Calculations on hexagonal P1 Ti1 in P6₃/mmc with DFT-r2SCAN yield a phonon energy below which half of the resistivity at 77 K lies of 25 meV.
Calculations on hexagonal Au1 Cu1 Ga2 O4 in P-6m2 with DFT-HSE06 yield an electronic permittivity of 5.77, a refractive index of 2.40, a birefringence of 0.373, a reflectance below the gap of 0.170 and an electronic polarisability of 13.4 Å³ per formula unit.
Calculations on trigonal Cr2 O6 U1 in P-31m with r²SCAN+U yield a magnetic moment of 0.00 μB per atom.
With DFT-r2SCAN, we obtain for orthorhombic Pt1 Se1 Sn1 in Pca2₁ (at 600 K) a median free path (heat carriers) of 55 nm, a median speed (heat carriers) of 2.2 km/s and a median lifetime (heat carriers) of 23 ps.
With r²SCAN+U, we obtain for BaSrNiWO6 in F-43m (at 300 K) a cubic forces at classical thermal displacements percent of harmonic of 15, a four phonon percent of heat carrying phonons scattering of 36 and a tunnelling percent of conductivity of 18.
Calculations on electron carriers in monoclinic Al2 O4 Sr1 in P2₁ with r²SCAN with spin–orbit coupling yield a highest power factor over relaxation time (300 K) of 2.7 ×10¹⁰ W/(m K² s), a highest power factor over relaxation time (600 K) of 7.6 ×10¹⁰ W/(m K² s) and a highest power factor over relaxation time (900 K) of 14 ×10¹⁰ W/(m K² s).
With r²SCAN with spin–orbit coupling, we obtain for arsenopyrite-type RhSb₂ (remark: The undoped crystal's own electrons and holes change the coefficient by 10 μV/K or more up to 10¹⁹ per cm³ at 300 K, up to 10²⁰ at 600 K and up to 10²⁰ at 900 K, and the second set's often at heavier doping and lower temperature too. Those values, of which some even have their sign reversed, hang on the gap, and on giving electrons and holes the same relaxation time. HSE06 gives these bands a gap of 0.14 eV) a undoped carriers of each sign (300 K) of 3.7e+18 per cm³, a undoped carriers of each sign (600 K) of 3.1e+19 per cm³ and a undoped carriers of each sign (900 K) of 9.6e+19 per cm³.
Calculations on electron carriers in β-HfNBr with HSE06 with spin–orbit coupling yield a Seebeck coefficient at 900 K (doping 1e+18 per cm³) of -683 μV/K, a Seebeck coefficient at 900 K (doping 1e+19 per cm³) of -485 μV/K, a Seebeck coefficient at 900 K (doping 1e+20 per cm³) of -286 μV/K and a Seebeck coefficient at 900 K (doping 1e+21 per cm³) of -95 μV/K.
Calculations on tetragonal Al1 O4 V2 in I4₁/amd with r²SCAN+U (remark: In frozen waves, with the same functional and other k-points, the mode nearest to the one at 254i cm⁻¹ lies at 235i, so that frequency is doubtful; In frozen waves, with the same functional and other k-points, the mode nearest to the one at 187i cm⁻¹ lies at 158i, so that frequency is doubtful) yield a percent change of axes for 1 percent of volume (a) of 0.33 and a percent change of axes for 1 percent of volume (c) of 0.35.
With DFT-r2SCAN, we obtain for rhombohedral In6 Ir1 O12 in R-3 (at 600 K) a frequency below which heat is carried (50%) of 45 cm-1 and a frequency below which heat is carried (90%) of 190 cm-1.
With DFT-HSE06, we obtain for the O 1s core level of BaZnO2 in P3121 a binding energy from the valence band top of 526.44 eV.
Calculations on monoclinic Ag2 Al2 S3 Te1 in C2 with DFT-r2SCAN yield an energy above hull of 49 meV/atom, a cohesive energy of 3.77 eV/atom, a density of 4.39 g/cm³ and a formation energy with spin-orbit coupling of -0.763 eV/atom.
Calculations on monoclinic Bi1 Cs1 O2 in C2/c with DFT-r2SCAN yield a static dielectric constant of 11.7.
Calculations on monoclinic Ba1 O7 V2 Zn1 in P2₁/c with DFT-r2SCAN yield a static dielectric constant of 11.6.
Calculations on orthorhombic Ru₂Si₃ with HSE06 with spin–orbit coupling yield a undoped Seebeck coefficient (600 K) of 571 μV/K and a undoped Seebeck coefficient (900 K) of 387 μV/K.
With HSE06 with spin–orbit coupling, we obtain for electron carriers in tetragonal F13 Rb1 Sb4 in I4/m a Seebeck coefficient at 300 K (doping 1e+18 per cm³) of -612 μV/K, a Seebeck coefficient at 300 K (doping 1e+19 per cm³) of -415 μV/K, a Seebeck coefficient at 300 K (doping 1e+20 per cm³) of -225 μV/K and a Seebeck coefficient at 300 K (doping 1e+21 per cm³) of -73 μV/K.
With DFT-r2SCAN, we obtain for LiLaO2 in P21/c a mean on site force constant (Li) of 75 N/m, a mean on site force constant (La) of 207 N/m and a mean on site force constant (O) of 116 N/m.
With DFT-r2SCAN, we obtain for monoclinic As1 O4 V1 in P2₁/c (at 300 K) a frequency below which heat is carried (50%) of 103 cm-1 and a frequency below which heat is carried (90%) of 392 cm-1.
Measurements on Ni1 Sn1 U1 (F-43m) find a volume of 21.69 Å³/atom (diffraction). Calculations on cubic Ni1 Sn1 U1 in F-43m with DFT-r2SCAN yield a volume of 21.9 Å³ per atom.
Calculations on orthorhombic Al1 In1 O3 in Pnma with DFT-r2SCAN yield a rms displacement along one axis at 298 K (In) of 0.062 Å, a rms displacement along one axis at 298 K (Al) of 0.058 Å and a rms displacement along one axis at 298 K (O) of 0.067 Å.
With r²SCAN+U, we obtain for tetragonal Cr1 O6 Sn1 Zr1 in P4₂nm a mean on site force constant (Cr) of 371 N/m, a mean on site force constant (Zr) of 292 N/m, a mean on site force constant (Sn) of 376 N/m and a mean on site force constant (O) of 209 N/m.
With r²SCAN+U and HSE06, we obtain for Sr4FeNbO8 in Cmmm a strongest infrared line of 322 cm-1, a strongest infrared line's intensity of 3159 km/mol, a total infrared intensity of 15222 km/mol and a highest polar longitudinal frequency of 756 cm-1.
With HSE06 with spin–orbit coupling, we obtain for monoclinic As1 Ge2 S2 in C2/m a undoped Seebeck coefficient (300 K) of 5 μV/K, a undoped Seebeck coefficient (600 K) of 10 μV/K and a undoped Seebeck coefficient (900 K) of 14 μV/K.
Calculations on tetragonal As4 Be2 Ge1 Sn1 in I-4 (at 300 K) with DFT-r2SCAN yield a lattice thermal conductivity of 30 W/(m K), an isotopically pure lattice thermal conductivity of 32 W/(m K), a lattice thermal conductivity in 100 nm grains of 9.7 W/(m K), a lattice thermal diffusivity of 18 mm²/s, an isochoric heat capacity of 1.71 MJ/(m³ K) and a heat capacity weighted anharmonic linewidth percent of frequency of 0.31.
Calculations on BiCuNiS3 in P212121 with DFT-r2SCAN (remark: without LO-TO splitting) yield a highest zone-center phonon of 354 cm⁻¹.
With DFT-r2SCAN, we obtain for orthorhombic Ca2 Cr1 Mn1 N4 in Pmmn (remark: has imaginary modes; may be too low, without LO-TO splitting) a highest phonon frequency of 861 cm-1.
Calculations on rhombohedral B2 Co1 Ge1 O6 in R-3 with DFT-HSE06 yield an electronic permittivity of 3.43, a refractive index of 1.85, a birefringence of 0.100, a reflectance below the gap of 0.089 and an electronic polarisability of 9.34 Å³ per formula unit.
With DFT-r2SCAN, we obtain for monoclinic Ca4 Ce1 N4 in C2/m (at 300 K) a lattice thermal conductivity within one 100 nm grain (a) of 2.5 W/(m K), a lattice thermal conductivity within one 100 nm grain (b) of 4.5 W/(m K) and a lattice thermal conductivity within one 100 nm grain (c) of 2.2 W/(m K).
Calculations on monoclinic Ag2 Al2 Se1 Te3 in C2 with DFT-r2SCAN (remark: signs depend on the cell's orientation) yield a second-harmonic coefficient (d23) of 29.9 pm/V, a second-harmonic coefficient (d14) of 22.6 pm/V, a second-harmonic coefficient (d16) of -21.3 pm/V and a second-harmonic coefficient (d22) of 8.28 pm/V.
Calculations on rutile-type VF₂ (at 300 K) with r²SCAN+U yield a lattice thermal conductivity (a) of 11 W/(m K), a lattice thermal conductivity (b) of 11 W/(m K) and a lattice thermal conductivity (c) of 19 W/(m K).
Calculations on Zn4Se3S in R3m with DFT-r2SCAN yield a refractive indices for light polarised (across c) of 2.484 and a refractive indices for light polarised (along c) of 2.480.
With DFT-HSE06, we obtain for the Ir 4f7/2 level in rhombohedral Ir1 O6 Sr4 in R-3c a binding energy from the valence band top of 60.10 eV.